First-principles data

When intermetallic YbMg2Bi2 (P-3m1, #164) (-1.2% biaxial strain in the (0001) plane) is calculated with GGA-PBE (remark: 4f levels left out), the E(ε) − E(0) is 2.350 meV per atom and the mean in-plane stress (negative in compression) is -1.042 GPa.

We ran SevenNet-l3i5 (machine-learned potential) on Li2Sn2O5 (lithium tin oxide) (Ccc2, #37) and found that its G_VRH is 19.27 GPa, its VRH-averaged elastic modulus E is 50.77 GPa, its Poisson's ratio from the Hill-averaged bulk and shear moduli is 0.318, its longitudinal wave velocity of the polycrystalline aggregate is 4.314 km s⁻¹, its shear sound speed (polycrystalline) is 2.230 km s⁻¹ and its Debye temperature from elastic constants is 296.4 K.

We ran SevenNet-l3i5 (machine-learned potential) on ordered Ta0.5Nb0.5Mo (P2/m, #10) (remark: without LO-TO splitting) and found that its highest optical phonon frequency at Γ is 222 cm-1.

When TiVSi4 (titanium vanadium silicide) (Amm2, #38) (+3.6% biaxial strain in the (001) plane, other dimensions held) is calculated with PET-MAD-S 1.6 (machine-learned potential), the E(ε) − E(0) is 39.89 meV per atom and the mean in-plane stress (negative in compression) is 12.22 GPa.

When Na2Mg2CSe (Pmm2, #25) (on the lattice of Na2Mg2CTe) is calculated with GGA-PBEsol, the N(E) within ~0.2 eV of EF is 0.081 states/eV per atom.

When Sc2RuAlO6 (scandium ruthenium aluminum oxide) (P4/mmm, #123) is calculated with SevenNet-l3i5 (machine-learned potential), the mean atomic volume is 11 Å^3/atom.

When intermetallic LaCr2Cu4 (I4/mcm, #140) is calculated with GGA-PBE, the magnetization M is 0.0 Bohr magnetons per atom.

When V2TaMoP4 (vanadium tantalum molybdenum phosphide) (P-6m2, #187) is calculated with MACE-MPA-0 (machine-learned potential), the bulk modulus B is 212 GPa.

We ran Vashishta (force field) on coesite (silicon(IV) oxide) (-4.5% biaxial strain in the (001) plane) and found that its E(ε) − E(0) is 14.82 meV per atom and its mean in-plane stress (negative in compression) is -4.647 GPa.

We ran r²SCAN on LaYO3 (P3m1) (+1.5% biaxial strain in the (10-10) plane) and found that its lattice parameter c is 6.081 Å, its ρ is 6.041 g cm⁻³, its mean distance to the closest neighbouring atom is 2.325 Å, its d_min(Y–first shell) is 2.236 Å, its longest Y–X distance (X = first-shell neighbor) is 2.245 Å and its strain perpendicular to the (10-10) plane is -1.792 %.

When ordered Mg0.5Zn0.5Te (R-3m, #166) is calculated with DFT-LDA, the mean atomic volume is 24 Å^3/atom.

When CdHgSTe (P3m1, #156) (-1.5% biaxial strain in the (0001) plane) is calculated with PBE0 (remark: doubtful: the run may have ended in a false, metastable or unconverged electronic or spin state), the theoretical minimum vertical band gap is 0.681 eV.

When SnSi2O6 (C2) (at 8 GPa) is calculated with AM05, the electron band mass is 0.52 m_0.

When PbSrTiSnO6 (P4/mmm, #123) (on the lattice of PbSrZrSnO6) is calculated with GGA-PBEsol, the electron band mass is 0.32 m_0.

We ran CHGNet 0.3.0 (machine-learned potential) on WC-type molybdenum monophosphide (+3.38% shear strain between [1-100] and [11-20]) (remark: without LO-TO splitting) and found that its highest optical phonon frequency at Γ is 270 cm-1. When unstrained MoP (P-6m2) is measured, the highest zone-centre phonon is 409 cm⁻¹ (single crystal, Raman at room temperature).

We ran MACE-MPA-0 (machine-learned potential) on sodium manganese(III) oxide (NaMnO2) (C2/m, #12) (on the lattice of NaNiO2) (remark: without LO-TO splitting) and found that its highest optical phonon frequency at Γ is 575 cm-1.

When ordered CdSe0.5Te0.5 (P-6m2, #187) (at 4.5 GPa) is calculated with GGA-PBE, the N(E) within ~0.2 eV of EF is 0.151 states/eV per atom and the average electron speed at the Fermi level is 4.095 10⁵ m/s.

We ran PET-MAD-S 1.6 (machine-learned potential) on AgLiCl2 (silver lithium chloride) (R-3m, #166) and found that its mean atomic volume is 19 Å^3/atom.

We ran GGA-PBEsol on ordered PbSe0.5Te0.5 (Pmc21, #26) (-1.5% biaxial strain in the (100) plane) and found that its mean atomic volume is 31 Å^3/atom.

When YVO3 (P63/mmc) is calculated with GGA-PBE (remark: doubtful: it includes the strain energy of another functional's geometry), the total energy with respect to the Pnma structure is 92.25 meV per atom.

When WMoS2Se2 (P-3m1) is calculated with HSE06@PBE, the theoretical bandgap energy is 0.9 eV. Experiment gives WMoS2Se2 (alloy, P63/mmc) an optical gap of 1.74 eV (nanostructure, UV-Vis absorbance).

When MgCu2S2Se (P3m1, #156) is calculated with GGA-PBE, the mean atomic volume is 20 Å^3/atom.

We ran GFN1-xTB (tight binding) on fluorite-type cobalt disilicide (+0.8% biaxial strain in the (001) plane) (remark: without LO-TO splitting) and found that its highest optical phonon frequency at Γ is 333 cm-1.

When L12 PtNi3 (Pm-3m, #221) (on the lattice of PtCu3) is calculated with WC, the theoretical bandgap energy is 0.0 eV.